DFT results

With hybrid DFT (HSE06), we obtain for NaLu2NbO6 in Pc a computed minimum direct band gap of 5.31 eV and a crystallographic density Dx of 7.48 g/cc. With rev-vdW-DF2, we obtain for CsTaCl6 (caesium hexachlorotantalate) in No. 15 a heat of formation of -1.77 eV atom⁻¹. When CsTaCl6 (phase not stated) is measured, the formation enthalpy is -1.8267 eV/atom (single crystal, 298 K). With DFT (r2SCAN), we obtain for KPbSb in No. 194 a total magnetic moment per atom of 0.00 Bohr magnetons per atom. With r2SCAN+U, we obtain for MoReO6 in P4/nmm a mean atomic volume of 13.5 Å3/atom. With DFT (r2SCAN), we obtain for RbNaF2 in P4/mmm a crystallographic density Dx of 3.35 g/cc and an energy of cohesion of 3.70 eV atom⁻¹. Calculations on ordered HgI0.5Cl0.5 in No. 156 with r2SCAN+rVV10 yield a heat of formation of -0.43 eV atom⁻¹. With HSE06+D3, we obtain for beta-copper tetraiodomercurate a computed minimum direct band gap of 1.86 eV, a crystallographic density Dx of 6.39 g/cc and an energy relative to competing phases of -2 meV atom⁻¹. Measurements on it find a density of 6.116 g/cm³ (tetragonal (red)). Measurements on Cu2HgI4 (I-42m) find a band gap of 1.96 eV (film, optical measurement). With r2SCAN+U, we obtain for LiFeF4 in P-1 a site magnetic moment (max.) of 4.07 μB, a Js of 0.29 T and an E(lowest non-FM order) − E(FM) of -71 meV per magnetic atom.